Simulation summary

Calculations on InTe (indium monotelluride) (P63/mmc) with DFT-HSE06 yield a computed minimum direct band gap of 0.92 eV and a computed fundamental gap including spin–orbit effects of 0.81 eV. Measurements on InTe (P63/mmc) find a band gap of 1.8 eV (film, 2 layers, scanning tunnelling spectroscopy) and a band gap of 2.1 eV (film, 1 layer, scanning tunnelling spectroscopy).